Comparing methods with experiment: lattice constant a

ZnRh2O4 (Fd-3m). Calculations give 8.533 Å with r2SCAN meta-GGA, 8.617 Å with DFT (PBE) and 8.496 Å with DFT (PBEsol). Measurements give 8.52 Å (spinel), 8.537 Å (spinel), 8.506 Å (spinel, single crystal, X-ray diffraction) and 8.54 Å (powder).

Th2Ni17 (P63/mmc). Calculations give 8.297 Å with r2SCAN meta-GGA. Experiment gives 8.37 Å (Th2Ni17 type) and 8.4 Å (Th2Ni17 type).

SrAlGe (P-6m2). Calculations give 4.33 Å with DFT (PBE), 4.287 Å with DFT (PBEsol) and 4.297 Å with r2SCAN meta-GGA. Experiment gives 4.304 Å (experimental lattice constant quoted from Evans et al.), 4.294 Å (X-ray diffraction) and 4.294 Å (single crystal, 160 K, single-crystal X-ray diffraction).

pyrochlore Lu2V2O7. Calculations give 9.98 Å with PBE+U and 9.899 Å with r2SCAN meta-GGA. In the lab it is 9.923 Å (cubic).